Simulation summary

We ran PBEsol on Ge2As2O in Cmc2_1, No. 36 and found that its heat of formation is -0.37 eV/atom.
We ran TPSS on the yttrium indium scandium nitride YInSc5N7 in Cm, No. 8 (remark: doubtful: it includes the strain energy of another functional's geometry) and found that its heat of formation is -1.63 eV/atom.
When CoNiGeSi in Pmm2, No. 25 is calculated with PBEsol, the heat of formation is -0.34 eV/atom.
When the yttrium indium aluminum oxide YInAl2O6 in R3, No. 146 is calculated with RPBE (remark: doubtful: it includes the strain energy of another functional's geometry), the heat of formation is -2.44 eV/atom.
When Ga3Al2PSb4 in Cm, No. 8 is calculated with PBE+D3 (remark: doubtful: it includes the strain energy of another functional's geometry), the heat of formation is -0.20 eV/atom.
We ran PBEsol on In4AlP2As3 in C2, No. 5 and found that its heat of formation is -0.26 eV/atom.
When Hf5CP2N2 in Cm, No. 8 is calculated with PBEsol (remark: doubtful: it includes the strain energy of another functional's geometry), the heat of formation is -1.27 eV/atom.
We ran PBE on the Cr-Fe-Ni-Cu compound CrFeNiCu in P4mm, No. 99 (remark: doubtful: it includes the strain energy of another functional's geometry) and found that its heat of formation is 0.15 eV/atom.
When SiSn in P-6m2, No. 187 is calculated with PET-OMAD-S (machine-learned potential), the heat of formation is 0.12 eV/atom.
We ran AM05 on SiSe2 in I-42d (remark: doubtful: it includes the strain energy of another functional's geometry) and found that its heat of formation is -0.43 eV/atom. As measured, SiSe2 (phase not stated) has a formation enthalpy of -177.6 kJ/mol (single crystal, 298.15 K, fluorine combustion calorimetry).
We ran r2SCAN on tetragonal SrTiO3 in I4/mcm and found that its heat of formation is -3.48 eV/atom. Experimentally, SrTiO3 (cubic, Pm-3m) has a formation enthalpy of -1670.7 kJ/mol, or -3.4631 eV/atom (298 K).
When MnFeP2S6 in C2 is calculated with rev-vdW-DF2, the heat of formation is -0.39 eV/atom.
When a sheet of Zr2Ti2Te3Se5 is calculated with r2SCAN (remark: doubtful: it includes the strain energy of another functional's geometry), the heat of formation is -1.20 eV/atom.
When the Zr-Ni-In compound Zr2Ni2In in P4/mbm, No. 127 is calculated with PBEsol, the heat of formation is -0.55 eV/atom.
When BaSbO2Cl in Cmcm is calculated with PBEsol, the heat of formation is -2.21 eV/atom.
When Cs3Rb3Cl3I2Br in Cmm2 is calculated with PBEsol, the heat of formation is -1.84 eV/atom.
When CoNi3GeSi3 in Imm2 is calculated with AM05 (remark: doubtful: it includes the strain energy of another functional's geometry), the heat of formation is -0.50 eV/atom.
We ran rVV10 on MgSiTe3 in R3m, No. 160 and found that its heat of formation is -0.15 eV/atom.
When the cadmium manganese telluride Cd2Mn3Te5 in R3m, No. 160 is calculated with PBEsol (remark: not the ground state), the heat of formation is -0.06 eV/atom.
We ran PBE on Rb2CdI2Cl2 in I4/mmm, No. 139 and found that its heat of formation is -1.50 eV/atom.
When the hafnium zirconium titanium hydride Hf2ZrTi3H6 in Pm, No. 6 is calculated with revPBE (remark: doubtful: it includes the strain energy of another functional's geometry), the heat of formation is -0.29 eV/atom.
When ZrTiCS in R3m is calculated with vdW-DF-cx (remark: doubtful: it includes the strain energy of another functional's geometry), the heat of formation is -1.45 eV/atom.
When Te2GeO6 in P2_1/c, No. 14 is calculated with PBEsol, the heat of formation is -1.34 eV/atom.
We ran PBEsol on reidite (ZrSiO4) in I4_1/a, No. 88 and found that its heat of formation is -3.15 eV/atom. Measurements on ZrSiO4 (I41/amd) find a formation enthalpy of -2034 kJ/mol.